Simulation summary

We ran PBEsol on Ni3CrS4 in P-43m and found that its average volume per atom is 16.8 Å3/atom.
When As2OS2 in P4/nmm is calculated with HSE06+D3(BJ), the average volume per atom is 15.9 Å3/atom.
We ran SevenNet-0 (machine-learned potential) on TaMo3O8 in R-3 and found that its average volume per atom is 11.2 Å3/atom.
We ran HSE06 on ZrBi12O20 in I23 and found that its average volume per atom is 16.5 Å3/atom.
We ran rev-vdW-DF2 on GeSbS in C2/m and found that its average volume per atom is 25.7 Å3/atom.
When C2H7N3O2 in P-1 (external pressure of 4 GPa) is calculated with r2SCAN+D3(BJ), the average volume per atom is 6.8 Å3/atom. When C2H7N3O2 (P-1) at ambient pressure is measured, the volume is 7.98 Å³/atom (293 K, diffraction).
When ZrHfLa4O10 in Amm2 is calculated with PBEsol, the average volume per atom is 17.3 Å3/atom.
We ran mBEEF on AlNaGeSe4 in I-4 (remark: doubtful: it relaxed to a cell whose proportions differ from the given one's by over 8%) and found that its average volume per atom is 27.8 Å3/atom.